Calculated properties

Task: estimate the r2SCAN result for ordered Mg2Ge0.5Si0.5 (space group P4/mmm, tetragonal).
Answer: G 50.4 GPa and Young's modulus E 117 GPa

Task: estimate the r2SCAN result for KBiTi2O6 (space group Imm2, orthorhombic).
Answer: cell volume per atom 13.9 Å³ per atom

Task: estimate the r2SCAN+U result for Na4FeO4 (space group C2/c, monoclinic).
Answer: maximum atomic magnetic moment μ_max 3.12 Bohr magnetons, μ_0M 0.38 T and energy advantage of parallel spin alignment over the best alternative arrangement 3 meV per magnetic atom
In the lab, Na4FeO4 (P-1) shows an ordered moment of 3.36 μB (for Fe, give or take 0.12, at 2 K, by neutron diffraction, on a powder).

Task: estimate the r2SCAN+U result for Li5Ni2SbO8 (space group C2/m, monoclinic) (remark: the magnetic order is undecided).
Answer: maximum atomic magnetic moment μ_max 1.03 Bohr magnetons, μ_0M 0.17 T and energy advantage of parallel spin alignment over the best alternative arrangement 1 meV per magnetic atom

Q: What does r2SCAN give for KMnCuAs2 (space group I-4m2, tetragonal)?
A: The maximum atomic magnetic moment μ_max is 3.49 Bohr magnetons, the μ_0M is 0.32 T, the spin polarization ratio at the Fermi energy (absolute value) is 100 % and the energy advantage of parallel spin alignment over the best alternative arrangement is 8 meV per magnetic atom.

Task: estimate the optB86b-vdW result for CaHfPt2Sb2 (space group P-4m2).
Answer: cell volume per atom 22.6 Å³ per atom

Task: estimate the r2SCAN result for LiPdCuAu (space group P4/nmm, tetragonal).
Answer: density 11.30 g/cm3, decomposition energy (negative if stable) 42 meV atom⁻¹, E_coh per atom 3.54 eV atom⁻¹ and DOS(E_F) 0.24 per eV per atom

Task: estimate the r2SCAN result for NaVWO6 (space group P-1, triclinic).
Answer: density 5.06 g/cm3, decomposition energy (negative if stable) 12 meV atom⁻¹ and E_coh per atom 5.82 eV atom⁻¹

Task: estimate the r2SCAN result for TlCrSe2 (space group R3m, rhombohedral).
Answer: density 7.29 g/cm3, decomposition energy (negative if stable) -4 meV atom⁻¹, E_coh per atom 3.38 eV atom⁻¹ and DOS(E_F) 0.06 per eV per atom

Q: What does r2SCAN+rVV10 give for BaMgCl4 (space group Pnna, orthorhombic)?
A: The magnetization M is 0.00 μ_B/atom.

Task: estimate the r2SCAN result for MnFeAs (space group Pnma, orthorhombic).
Answer: density 6.86 g/cm3, E_coh per atom 3.78 eV atom⁻¹ and DOS(E_F) 0.282 per eV per atom

Q: What does r2SCAN give for RbCuHfS3 (space group Cmcm, orthorhombic)?
A: The cell volume per atom is 22.4 Å³ per atom.

Task: estimate the r2SCAN result for MgS (space group P3m1, trigonal).
Answer: magnetization M 0.00 μ_B/atom

Task: estimate the r2SCAN+D4 result for S2O3Cl3 (space group P1, triclinic).
Answer: magnetization M 0.00 μ_B/atom

Task: estimate the HSE06 result for CdMnS2 (space group R3m, rhombohedral).
Answer: calculated direct band gap 2.66 eV and density 4.03 g/cm3

Q: What does PBE give for Sr3Os2O9 (space group R-3m)?
A: The DOS(E_F) is 0.39 per eV per atom.

Q: What does r2SCAN+U+rVV10 give for MnPO4·6H2O (space group P1, triclinic)?
A: The ΔE_f is -1.37 eV atom⁻¹.

Task: estimate the r2SCAN result for Fe3Co4As (space group Im-3m, cubic).
Answer: maximum atomic magnetic moment μ_max 3.15 Bohr magnetons, μ_0M 2.02 T, spin polarization ratio at the Fermi energy (absolute value) 26 % and energy advantage of parallel spin alignment over the best alternative arrangement 279 meV per magnetic atom

Task: estimate the HSE06 result for Rb2CuTaSe4 (space group C2, monoclinic).
Answer: calculated band gap 2.64 eV

Q: What does r2SCAN give for RbBaSrCd6 (space group Imm2, orthorhombic)?
A: The decomposition energy (negative if stable) is 44 meV atom⁻¹.

Q: What does r2SCAN+U give for Ca3Mn2Si3O12 (space group I41/a)?
A: The ΔE_f is -3.03 eV atom⁻¹.

Task: estimate the r2SCAN result for TiCuAl (space group Cmcm, orthorhombic).
Answer: ΔE_f -0.40 eV atom⁻¹

Task: estimate the HSE06 result for layered perovskite K2ZnF4.
Answer: magnetization M 0.00 μ_B/atom

Task: estimate the r2SCAN result for LiPdRhF6 (space group P-31c, trigonal).
Answer: maximum atomic magnetic moment μ_max 1.39 Bohr magnetons, μ_0M 0.00 T and energy advantage of parallel spin alignment over the best alternative arrangement -21 meV per magnetic atom

Task: estimate the r2SCAN result for Mn5Co8Ge3 (space group R-3m, rhombohedral).
Answer: calculated band gap 0.00 eV

Q: What does r2SCAN+rVV10 give for K4Tl2SCl4 (space group P4/mnc, tetragonal)?
A: The magnetization M is 0.00 μ_B/atom.

Q: What does r2SCAN+U+rVV10 give for LiTl2FeCl6 (space group P-3m1, trigonal)?
A: The density is 4.75 g/cm3 and the decomposition energy (negative if stable) is -9 meV atom⁻¹.

Task: estimate the r2SCAN result for Na2GaH5 (space group I-42d, tetragonal).
Answer: G 7.9 GPa and Young's modulus E 20 GPa

Q: What does r2SCAN+rVV10 give for RbAuBr3 (space group I4/mmm, tetragonal)?
A: The ΔE_f is -0.96 eV atom⁻¹.

Q: What does r2SCAN give for Ac2BiO3Br3 (space group C2/m, monoclinic)?
A: The calculated band gap is 4.34 eV.

Task: estimate the r2SCAN result for Li2BeF4 (space group Pbam, orthorhombic).
Answer: magnetization M 0.00 μ_B/atom

Q: What does r2SCAN+rVV10 give for NaGdCl4 (space group P-1, triclinic) (remark: the magnetic order is undecided)?
A: The maximum atomic magnetic moment μ_max is 6.94 Bohr magnetons, the μ_0M is 0.00 T and the energy advantage of parallel spin alignment over the best alternative arrangement is 0.0 meV per magnetic atom.